Calculated properties

TM run on Cs2TaOBr5 [I4mm] finished: harmonic mean of the directional hole effective masses = 1.133 mₑ
r2SCAN meta-GGA run on monoclinic Cu2SnS3, -1% uniaxial strain along [001] (remark: without LO-TO splitting) finished: highest optical phonon frequency at Γ = 356 cm^-1
r2SCAN meta-GGA run on NaLa2TaS3O3 [Pc] finished: ΔHf = -2.59 eV atom⁻¹
TPSS run on tetragonal Ca2MgY [P4mm, No. 99] finished: ΔHf = 0.01 eV atom⁻¹
r2SCAN-L run on hexagonal BaFI [P-6m2, No. 187] finished: volume per atom = 29.9 Å3/atom [observed: BaFI (P4/nmm): volume = 28.74 Å³/atom (diffraction)]
r2SCAN0 run on tetragonal Sc3InN4 [I4/mmm, No. 139], +1% uniaxial strain along [001] finished: theoretical direct band gap = 2.802 eV
HSE06 hybrid DFT run on Heusler FeCo2Ge finished: volume per atom = 11.7 Å3/atom
SG4 run on orthorhombic NbAuLi [Cmme, No. 67], at 3 GPa finished: theoretical bandgap energy = 0.00 eV